Pb3ZnSnTe5 (R3m) was studied in SG4, where its volume per atom equals 30.2 Å³/atom.
In4NSb3 (Pmm2, #25) was studied in GAM, where its volume per atom equals 32.0 Å³/atom.
ScTiCuGa (P4mm) was studied in r²SCAN, where its volume per atom equals 16.3 Å³/atom.
Nb2MoZn (P4/mmm, #123) was studied in AM05, where its volume per atom equals 16.1 Å³/atom.
KMgTeI (P3m1, #156) was studied in mBEEF, where its volume per atom equals 38.7 Å³/atom.
TaRu5Si4 (P4/mmm, #123) was studied in GGA-PBEsol, where its volume per atom equals 12.9 Å³/atom.
AuSn (Pnma, #62) was studied in SevenNet-0 (machine-learned potential), where its volume per atom equals 23.0 Å³/atom. Measurements on AuSn (P63/mmc) find a volume of 22.35 Å³/atom (diffraction).
Within GGA-PBEsol, YCrF6 (R-3) (-3% biaxial strain in the (0001) plane) is found to have a volume per atom of 15.8 Å³/atom.
CsRbAg2Se2 (P4mm) was studied in PET-MAD-S 1.6 (machine-learned potential), where its volume per atom equals 29.7 Å³/atom.
Within DFT-LDA, BaIrRhO6 (P312, #149) is found to have a volume per atom of 14.2 Å³/atom.
Within PET-MAD-S 1.6 (machine-learned potential), FrGe2F5 (I4/mmm, #139) is found to have a volume per atom of 17.6 Å³/atom.
AuCu4Ag (F-43m, #216) was studied in TM, where its volume per atom equals 13.2 Å³/atom.
Cd3In2GaBi3S3 (Cm, #8) was studied in GGA-PBEsol, where its volume per atom equals 30.1 Å³/atom.
Within OFR2, KSrZr2O6 (P4/mmm) is found to have a volume per atom of 14.3 Å³/atom.
Within DFT-LDA, OsGe (P213, #198) is found to have a volume per atom of 14.4 Å³/atom.
Within MS0, Mg2Rh3In (Cmmm, #65) (-2.25% uniaxial strain along [100]) is found to have a volume per atom of 15.0 Å³/atom.
Within GGA-PBEsol, Ti2V3Fe (R-3m, #166) is found to have a volume per atom of 13.7 Å³/atom.
Pd2AuCu2 (C2/m, #12) was studied in GGA-PBEsol, where its volume per atom equals 13.9 Å³/atom.
Within WC, Mg3HgTe4 (P-43m) (at 6 GPa) is found to have a volume per atom of 29.9 Å³/atom.
Within PET-OMAD-S+D3(BJ) (machine-learned potential), ZrSn2S3Se3 (P3m1, #156) is found to have a volume per atom of 22.2 Å³/atom.
Sc6WO12 (R-3, #148) was studied in vdW-DF2, where its volume per atom equals 12.1 Å³/atom. When it is measured, the volume is 11.66 Å³/atom (diffraction).
ScLaSi2 (Amm2) was studied in SCAN, where its volume per atom equals 22.2 Å³/atom.
Rb5NaSOTe (P4mm, #99) was studied in mBEEF, where its volume per atom equals 42.9 Å³/atom.
Within r2SCAN+D3(BJ), TeAsCl (P63mc, #186) is found to have a volume per atom of 26.8 Å³/atom.